When ZrNiSi3 (space group P2/m, no. 10) is calculated with OFR2 (remark: doubtful: it includes the strain energy of another functional's geometry), the ΔE_f is -0.6 eV/atom.
We ran r²SCAN on Rb2LiAlH6 (space group Fm-3m) and found that its direction-averaged hole mass m_h (harmonic mean) is 0.723 m_e, its G_H is 19.47 GPa, its E_Hill is 48.08 GPa, its Poisson's ratio (Voigt–Reuss–Hill average) is 0.234 and its longitudinal wave velocity of the polycrystalline aggregate is 4.589 km/s.
We ran PBEsol on Mo5Ni4 (space group I4/mmm, no. 139) (-2% [110] uniaxial strain) and found that its DOS near E_F (about ±0.2 eV) is 0.860 states/eV per atom, its ΔE vs. the undeformed cell is 2.532 meV per atom and its uniaxial stress (tension positive) is -3.068 GPa.
We ran PBEsol on Cu2Co3 (space group Fmmm) (at 5 GPa) and found that its length of lattice vector a is 2.596 angstrom, its cell length b is 4.017 angstrom, its lattice parameter c is 20.35 angstrom, its ρ is 9.510 g cm⁻³, its average distance from each atom to its closest neighbor is 2.375 angstrom and its average of the 10 shortest interatomic distances from the Cu site is 2.455 angstrom.
When C11H15CuCl2N2O2 (space group P1, no. 1) is calculated with PET-MAD-S 1.6+D3(BJ) (machine-learned potential), the lowest optical-branch frequency at the BZ center (negative for an imaginary mode) is 39.44 cm⁻¹.
We ran LDA on Pb2CdSn3S6 (space group C2/m, no. 12) (remark: doubtful: the gap is so narrow that the bands may be inverted) and found that its direction-averaged hole mass m_h (harmonic mean) is 0.152 m_e.
We ran rVV10 on MnCo3 (space group P-6m2, no. 187) (fixed WCo3 cell) and found that its net magnetization is 2.0 μB per atom. Measurements on unstrained Co0.75Mn0.25 (alloy, Fm-3m) find a saturation moment per atom of 0.5 μB (magnetisation).
We ran GLLB-SC on ScGaAl2O6 (space group P-3m1, no. 164) (uniaxially strained by +3% along [0001], zero transverse strain) and found that its computed VBM–CBM gap is 5.7 eV.
We ran MS0 on Ga3O (space group P6322, no. 182) and found that its V/N is 15 Å³/atom.
We ran MS-PBEl on Ca2IrPtO6 (space group P-3m1, no. 164) (remark: doubtful: it includes the strain energy of another functional's geometry) and found that its ΔE_f is -1.3 eV/atom.
We ran LAK on TaAlN (space group P4/nmm, no. 129) and found that its computed VBM–CBM gap is 0.0 eV.
When HfPdMn (space group I4mm, no. 107) is calculated with r²SCAN, the ΔE_f is -0.5 eV/atom.
When VPt3 (space group Pmmn, no. 59) is calculated with PBEsol, the transverse acoustic velocity v_T in polycrystalline form is 2.260 km/s and the Debye temperature derived from elastic moduli is 311.1 K.
When ZrSnS4 (space group P-4m2, no. 115) (-2% [001] uniaxial strain) is calculated with HSE06, the mean lateral strain ε_lat is 0.601 %.
When CaH2O2 (space group P-3m1) is calculated with HSE06, the computed VBM–CBM gap is 6.1 eV.
When PdGe2 (space group Cmce, no. 64) (fixed CoGe2 cell) is calculated with HISS, the DOS near E_F (about ±0.4 eV) is 0.243 states/eV per atom.
We ran rev-vdW-DF2 on niobium diselenide (space group P63/mmc, no. 194) and found that its V/N is 22 Å³/atom. In experiments on NbSe2 (P-6m2), the volume is 22.24 Å³/atom (diffraction).
We ran HSE06+D3(BJ) on C6H2B2Cl2O4 (space group P-1, no. 2) (P = 4 GPa) (remark: doubtful) and found that its direction-averaged hole mass m_h (harmonic mean) is 1.233 m_e.
We ran r²SCAN on Ag7Au2Sn3 (space group P3m1) and found that its DOS near E_F (about ±0.4 eV) is 0.295 states/eV per atom.
When Ta4InC2As (space group P-6m2, no. 187) is calculated with MS-B86bl, the V/N is 15 Å³/atom.
We ran r²SCAN on FePbGe (space group P4/mbm, no. 127) and found that its ρ is 9.798 g cm⁻³, its average distance from each atom to its closest neighbor is 2.625 angstrom, its length of lattice vector a is 6.454 angstrom and its lattice parameter c is 5.464 angstrom.
We ran r²SCAN on barium manganese tungstate (space group I4/mmm, no. 139) (remark: not the ground state) and found that its G_H is 66.85 GPa, its E_Hill is 172.4 GPa, its largest local spin magnetic moment μ_spin is 4.362 μB, its Poisson's ratio (Voigt–Reuss–Hill average) is 0.290, its longitudinal wave velocity of the polycrystalline aggregate is 5.551 km/s and its transverse acoustic velocity v_T in polycrystalline form is 3.021 km/s. Experimentally, Ba2MnWO6 (cubic double perovskite, Fm-3m) has an ordered moment of 4.5 μB (for Mn, 2 K, neutron powder diffraction).
We ran r²SCAN on Pt2Tl3 (space group P-3m1, no. 164) and found that its DOS near E_F (about ±0.2 eV) is 0.215 states/eV per atom, its G_H is 18.28 GPa, its E_Hill is 51.31 GPa, its elastic stiffness constant C11 is 97.44 GPa, its elastic stiffness constant C12 is 77.32 GPa and its elastic stiffness constant C13 is 76.37 GPa.
When hexagonal niobium diboride is calculated with PBEsol+DMFT, the highest long-lived on-site d-electron moment in the paramagnetic (PM) phase is 0.000 μB, the largest unscreened (instantaneous) d-shell local moment is 1.678 μB and the quasiparticle mass enhancement 1/Z is 1.062.